DFT results

crystal, symmetry, case, experiment, method, remark, result
α-gallium oxide, -, T = 300 K, -, DFT (r2SCAN), -, 100 × F_cubic/F_harmonic at classical thermal displacements 13; percentage contribution of four-phonon processes to the scattering of heat-carrying phonons 5; wave-like tunneling share of κL in percent 4
Ba2SmOsO6, Fm-3m, -, -, DFT (r2SCAN), has imaginary modes; without LO-TO splitting, highest Γ-point phonon frequency 801 1/cm
KBe₂(BO₃)F₂ (KBBF), R32, -, -, DFT (r2SCAN), -, highest longitudinal-optic (LO) polar mode frequency 1412 1/cm
HfMo₂O₈ (hafnium molybdate), P3̄m1, CB electrons, -, r²SCAN + spin-orbit coupling, -, maximum PF/τ at 300 K 9.2 ×10¹⁰ W/(m K² s); maximum PF/τ at 600 K 27 ×10¹⁰ W/(m K² s); maximum PF/τ at 900 K 42 ×10¹⁰ W/(m K² s)
BaSrSi, Pnma, -, -, DFT (r2SCAN), -, centroid of the Ba-projected phonon DOS 64 1/cm; centroid of the Sr-projected phonon DOS 101 1/cm; centroid of the Si-projected phonon DOS 176 1/cm
alpha-iodic acid, -, -, -, DFT (r2SCAN), -, powder SHG coefficient 5.60 pm/V; largest nonlinear optical coefficient d with fundamental and second harmonic polarised in the same direction 7.65 pm/V; Miller δ 0.191 pm/V
KNdPdO₃, C2/m, -, "volume 15.45 Å³/atom (294 K, diffraction)", DFT (r2SCAN), -, average volume per atom 15.6 A^3/atom
CaBiO₃, R3, T = 300 K, -, DFT (r2SCAN), -, κph 3.8 W/m-K; isotopically pure lattice thermal conductivity 3.8 W/m-K; lattice thermal conductivity at a grain size of 100 nm 2.5 W/m-K; lattice thermal diffusivity αL 1.6 mm²/s; isochoric heat capacity Cv 2.34 MJ/(m³ K); anharmonic phonon linewidth as a percentage of phonon frequency (weighted by heat capacity) 2.9
low-temperature covellite (copper(II) sulfide), -, hole-type charge carriers, -, r²SCAN + spin-orbit coupling, "The undoped crystal's own electrons and holes change the coefficient by 10 μV/K or more up to 10²¹ per cm³ at 300 K, up to 10²¹ at 600 K and up to 10²¹ at 900 K, and the second set's often at heavier doping and lower temperature too. Those values hang on the overlap, and on giving electrons and holes the same relaxation time. r2SCAN can close a real gap. HSE06 gives these bands no gap", Seebeck coefficient S at T = 300 K and doping concentration 1e+18 cm⁻³ 8 μV/K; Seebeck coefficient S at T = 300 K and doping concentration 1e+19 cm⁻³ 8 μV/K; Seebeck coefficient S at T = 300 K and doping concentration 1e+20 cm⁻³ 8 μV/K; Seebeck coefficient S at T = 300 K and doping concentration 1e+21 cm⁻³ 7 μV/K
GdBiO3, R-3, at 300 K, -, DFT (r2SCAN), -, median phonon mean free path for heat conduction 25 nm; median speed of heat-carrying phonons 2.0 km/s; median τph (heat carriers) 13 ps
Y6MoO12, R-3, -, -, DFT (r2SCAN), -, square root of the c-axis mean-square displacement (MSD) of Y at 298 K 0.066 Å; Y RMS displacement ⊥ c at 298 K 0.069 Å; square root of the c-axis mean-square displacement (MSD) of Mo at 298 K 0.060 Å; Mo RMS displacement ⊥ c at 298 K 0.058 Å; square root of the c-axis mean-square displacement (MSD) of O at 298 K 0.078 Å; O RMS displacement ⊥ c at 298 K 0.082 Å
Na2O, Fm-3m, at 300 K, -, DFT (r2SCAN), -, κph 9.9 W/m-K; isotopically pure lattice thermal conductivity 9.9 W/m-K; lattice thermal conductivity at a grain size of 100 nm 7.5 W/m-K; lattice thermal diffusivity αL 3.8 mm²/s; isochoric heat capacity Cv 2.65 MJ/(m³ K); anharmonic phonon linewidth as a percentage of phonon frequency (weighted by heat capacity) 4.6